DFT results

[PBEsol] tetragonal ordered Si0.5Ge0.5 in I-4m2: unit-cell edge length a = 3.931 Å, lattice parameter c = 16.65 Å, theoretical density = 3.899 g/cm^3, mean NN distance = 2.396 Å, minimum interatomic distance excluding H atoms = 2.374 Å
[PBE] tetragonal Na6O5Pb in I4mm, Cd atom occupying a Na lattice site (4-fold site), x_Cd = 16.7%: unit-cell edge length a = 7.998 Å, lattice parameter c = 5.737 Å, ⟨d_NN⟩ (dopant site, 4-fold coordination) = 2.232 Å, relative change in mean atomic volume = 6.369 %
[r²SCAN] S2Ta, Cl atom occupying a S lattice site in a sheet, substitution level 1/24: unit-cell edge length a = 3.404 Å, thickness d from the bottommost to the topmost atom = 3.293 Å, ⟨d_NN⟩ (dopant site, 3-fold coordination) = 2.734 Å, relative change in area per atom = 1.095 %
[PBEsol] Zn2Cd2Se3Te in P3m1: unit-cell edge length a = 4.204 Å, lattice parameter c = 13.85 Å
[PBEsol] InAlPAs in R3m: unit-cell edge length a = 4.084 Å, lattice parameter c = 40.03 Å
[r²SCAN] monoclinic C8Hf2Nb3Ta3 in Cm: unit-cell edge length a = 20.91 Å, b-axis lattice constant = 3.191 Å, lattice parameter c = 5.522 Å, conventional unit cell angle β = 95.08 degrees
[PBEsol] FeAs2 in Pnnm: unit-cell edge length a = 5.254 Å, b-axis lattice constant = 5.914 Å, lattice parameter c = 2.841 Å [experimental value: a = 5.268, b = 5.963, c = 2.901 Å (diffraction, on the paper's own axes)]
[r²SCAN+D3(BJ)] tetragonal ILaO in P4/nmm: unit-cell edge length a = 4.149 Å, lattice parameter c = 9.164 Å, theoretical density = 5.932 g/cm^3, mean NN distance = 2.753 Å, mean spacing of neighbouring layers = 9.164 Å [experimental value: a = 4.144, c = 9.126 Å (diffraction)]
[PBE] orthorhombic PtSi in Pnma: unit-cell edge length a = 5.657 Å, b-axis lattice constant = 3.635 Å, lattice parameter c = 5.978 Å [experimental value: a = 5.595, b = 3.603, c = 5.932 Å (diffraction, on the paper's own axes)]
[PBEsol] Y4ZnP4O in P-43m: unit-cell edge length a = 5.844 Å
[PBE] wurtzite BP in P63mc: unit-cell edge length a = 3.200 Å, lattice parameter c = 5.306 Å, theoretical density = 2.950 g/cm^3, mean NN distance = 1.964 Å, P–neighbour distance averaged over the 4 closest atoms = 1.970 Å [experimental value: BP (cubic, F-43m): density = 2.9 g/cm³ (298 K)]
[rev-vdW-DF2] trigonal BN in P3m1, (0001) biaxial strain, ε_∥ = +1%: unit-cell edge length a = 2.536 Å, lattice parameter c = 6.479 Å
[PBE] orthorhombic HfOS3Zr in Amm2: unit-cell edge length a = 3.555 Å, b-axis lattice constant = 8.699 Å, lattice parameter c = 7.667 Å
[PBEsol] MgMn4O6 in P-1, Fe substituting for Mn (site 1 of 2), 1 in 12: unit-cell edge length a = 4.954 Å, b-axis lattice constant = 5.254 Å, lattice parameter c = 5.696 Å, ⟨d_NN⟩ (dopant site, 4-fold coordination) = 1.953 Å, relative change in mean atomic volume = -0.383 %
[PBEsol] Y4O3S3 in Pm: unit-cell edge length a = 6.327 Å, b-axis lattice constant = 3.761 Å, lattice parameter c = 7.747 Å, theoretical density = 4.519 g/cm^3, mean NN distance = 2.362 Å, conventional unit cell angle β = 94.90 degrees
[PBE] Zr2Fe2AsI in R3m, Pb substituting for As, 1 in 4: unit-cell edge length a = 4.262 Å, lattice parameter c = 20.98 Å, ⟨d_NN⟩ (dopant site, 10-fold coordination) = 2.870 Å, relative change in mean atomic volume = 2.592 %